DFT results

At the DFT-PBE level, Sc2In2AlGaN6 (Pm) (+1% biaxial strain in the (010) plane) shows a cell parameter a of 5.592 Å, a b-axis length of 3.162 Å, a cell length c of 7.751 Å, a ρ_calc of 6.060 g cm⁻³, a ⟨dNN⟩ of 2.191 Å and a shortest Sc–neighbor distance in the first coordination shell of 2.192 Å.
According to DFT-r2SCAN, tetragonal lead(II) titanate (P4mm) (+2% biaxial strain in the (001) plane) has an E_strained − E_unstrained of 4.050 meV atom⁻¹ and a half-trace of the in-plane stress tensor (compression negative) of 2.461 GPa.
At the DFT-PBE level, Cu2AlGaS4 (I-4) (-1% biaxial strain in the (001) plane) (remark: doubtful) shows a total (electronic + ionic) dielectric constant of 9.9.
At the DFT-PBE level, GaBAsSb (Pmm2) (+3% uniaxial strain along [100]) shows a d_max from As to its first coordination shell of 2.450 Å and a mean transverse strain ε_trans of -0.538 %.
At the DFT-PBE level, Sn3PO4F3 (R3) (+0.5% biaxial strain in the (0001) plane) shows a cell volume per atom of 19.0 A^3/atom. Experiment gives unstrained Sn3PO4F3 (R3) a volume of 17.34 Å³/atom (diffraction).
At the DFT (LDA) level, Cd3ZnS3Se (Imm2) shows a harmonic average of the effective mass of holes over crystal directions of 0.247 m0.
According to DFT-PBE, TiWC2 (P4/mmm) has a theoretical electronic band gap of 0.00 eV.
According to DFT-r2SCAN, TiNb2MoCo8 (P-4m2) (-1% biaxial strain in the (100) plane) (remark: doubtful) has a net spin moment of 1.07 μB per atom.